First-principles data

Compound	Space group	System	experiment	Method	Remark	Result
SiGe$_2$N$_4$	I-42d	-	-	r2SCAN meta-GGA	-	E$_{form}$ -0.47 eV/atom
GeSi$_{11}$	P-4m2	-	-	DFT (PBE)	-	calculated widest gap in the density of states around E$_F$ 0.550 eV; calculated energy of the lowest unoccupied state relative to the highest occupied state 0.550 eV
alpha-CaAlF$_5$	C2/c	Pb substituting for Al, 1-in-4 replacement	-	SCAN	-	net spin magnetic moment per cell 1 Bohr magnetons; maximum local spin moment 0.322 Bohr magnetons
Al$_4$HfZrC$_5$	R3m	neutral Al-site vacancy (site 3 of 4), 33-atom cell, chemical potentials of the pure elements	-	DFT (PBE)	-	ΔE$_f$ 6.07 eV
WSSe	R3m	sheet, 1 layer	-	PBE+D3(BJ)	doubtful	average electron effective mass 0.69 m₀
Nb$_6$SiC$_2$N$_3$	Amm2	-	-	optB88-vdW	-	density of states within about 0.4 eV of the Fermi energy 0.522 states/eV per atom
(100)-oriented NaTaO$_3$ surface	Cmcm	7.2 Å thick layer	-	MS2	-	ionization potential 7.58 eV
rorisite (CaFCl)	P4/nmm	-	a = 3.894, c = 6.818 Å	r2SCAN meta-GGA	-	lattice parameter a 3.878 Å; lattice constant c 6.845 Å